DFT results

Compound, Space group, System, Theory, Remark, Result, experiment
K1 La1 O6 Ru2, "P4/mmm, tetragonal", (100) in-plane biaxial strain of -1%, PBEsol, -, "density of states within about 0.2 eV of the Fermi level 0.628 states/eV per atom; energy relative to the unstrained cell 2.961 meV/atom; mean in-plane stress, positive in tension -3.880 GPa", -
As3 N1 Si3, "P6_3/m, hexagonal", (0001) in-plane biaxial strain of +1.5%, PBEsol, doubtful: the gap is so narrow that the bands may be inverted, mean electron effective mass 0.36 electron masses, -
LiAlBr4, Cmmm, -, PBE+D3(BJ), -, volume 24.5 Å³ per atom, -
As2 Pd1 S6, "C2/m, monoclinic", -, rev-vdW-DF2, -, density 4.182 g/cm³; mean distance to the nearest neighbour 2.286 Å; lattice constant a 10.68 Å; lattice constant b 3.590 Å; lattice constant c 9.655 Å; β of the conventional cell 105.7 °, -
Hg1 Li4 Rh2 Si1, "R3m, rhombohedral", -, PET-OMAD-S (machine-learned potential), -, shear modulus (Hill average) 28.79 GPa; Young's modulus (Hill average) 77.93 GPa; elastic constant C11 154.6 GPa; elastic constant C12 70.40 GPa; elastic constant C13 48.73 GPa; elastic constant C33 154.0 GPa, -
Ba2TiPbO6, Fm-3m, -3.6% biaxial strain in the (001) plane, HSE06, -, calculated band gap 3.43 eV, -
Ge1 Si3 W2, "Cmmm, orthorhombic", at a pressure of 5 GPa, PET-OMAD-S (machine-learned potential), -, volume 13.5 Å³ per atom, -
rock-salt NbC, -, -, PBE, -, density of states within about 0.2 eV of the Fermi level 0.372 states/eV per atom; mean Fermi velocity 8.018 10⁵ m/s; shear modulus (Hill average) 202.0 GPa; Young's modulus (Hill average) 495.5 GPa; elastic constant C11 663.7 GPa; elastic constant C12 121.0 GPa, "shear modulus = 198 GPa (room-temperature experiment of Brown et al. 1966), Young's modulus = 580 GPa, C11 = 620 GPa (rock salt, single crystal), C12 = 200 GPa (rock salt, single crystal)"
Be1 Pb2 Sr1 Ti1, "P4/nmm, tetragonal", (001) in-plane biaxial strain of -1.5%, PBEsol, doubtful, density of states within about 0.2 eV of the Fermi level 0.599 states/eV per atom; largest spin moment on one atom 0.853 μB, -
Mg2CdCu3O6, R32, -, PBE, -, density of states within about 0.4 eV of the Fermi level 0.443 states/eV per atom, -
Y3ScAu4, Im-3m, -, PBE, -, lowest optical phonon at the zone centre (negative if imaginary) -26.14 cm⁻¹, -
MnPtNi2, R-3m, -, vdW-DF, not the ground state, density of states within about 0.2 eV of the Fermi level 1.126 states/eV per atom; mean Fermi velocity 2.804 10⁵ m/s; spin polarisation near the Fermi level -41.24 %; largest spin moment on one atom 3.374 μB, -
B6 La1, "Pm-3m, cubic", "+3% biaxial strain in (001), no Poisson relaxation", vdW-DF-cx, -, calculated band gap 0.00 eV, -
Bi-I, -, (0001) in-plane biaxial strain of -0.5%, r2SCAN, -, "density of states within about 0.2 eV of the Fermi level 0.079 states/eV per atom; energy relative to the unstrained cell 0.401 meV/atom; mean in-plane stress, positive in tension -0.324 GPa", -
Zn4SSe3, P4/mmm, -, SevenNet-l3i5 (machine-learned potential), -, formation energy -0.42 eV per atom, -
cubic elpasolite Rb2KCrF6, -, -, HSE06, -, largest spin moment on one atom 2.886 μB, -
Ga3 In1 O6, "Pc, monoclinic", -, PBEsol, -, volume 10.1 Å³ per atom, -
Fe1 Ni1, "R-3m, rhombohedral", uniaxial [0001] strain of +1%, MS2, -, density of states within about 0.2 eV of the Fermi level 0.840 states/eV per atom; mean Fermi velocity 3.816 10⁵ m/s; spin polarisation near the Fermi level -63.92 %; largest spin moment on one atom 2.641 μB, "unstrained Fe0.5Ni0.5 (alloy, Fm-3m): ordered moment = 2.54 μB (single crystal, for Fe, 300 K, disordered, neutron scattering)"
Cd5ZnS5Se, P3m1, -, PET-OMAD-S (machine-learned potential), -, shear modulus (Hill average) 17.33 GPa; Young's modulus (Hill average) 47.41 GPa; elastic constant C11 81.10 GPa; elastic constant C12 49.18 GPa; elastic constant C13 44.03 GPa; elastic constant C33 101.9 GPa, -
Ti2InN MAX phase, -, "-2.25% strain along [11-20], no Poisson relaxation", r2SCAN, -, "density of states within about 0.2 eV of the Fermi level 0.486 states/eV per atom; energy relative to the unstrained cell 6.750 meV/atom; uniaxial stress, positive in tension -6.860 GPa", -
B2 N1 P1, "R3m, rhombohedral", -, LDA, -, lowest optical phonon at the zone centre (negative if imaginary) 293.2 cm⁻¹, -
Al1 Ga3 In1 Sb5, "R3m, rhombohedral", "+2% biaxial strain in (0001), no Poisson relaxation", PBE, -, mean distance to the nearest neighbour 2.731 Å; shortest distance from Ga to its first shell of neighbours 2.708 Å; longest distance from Ga to its first shell of neighbours 2.762 Å, -
Hf1 O4 Ti1, "Pc, monoclinic", -, MS2, -, calculated smallest direct gap 3.255 eV, -
Hf1 S5 Se5 Sn3 Ti1, "P3m1, trigonal", "-2.25% biaxial strain in (0001), no Poisson relaxation", PBE0, -, calculated smallest direct gap 1.265 eV, -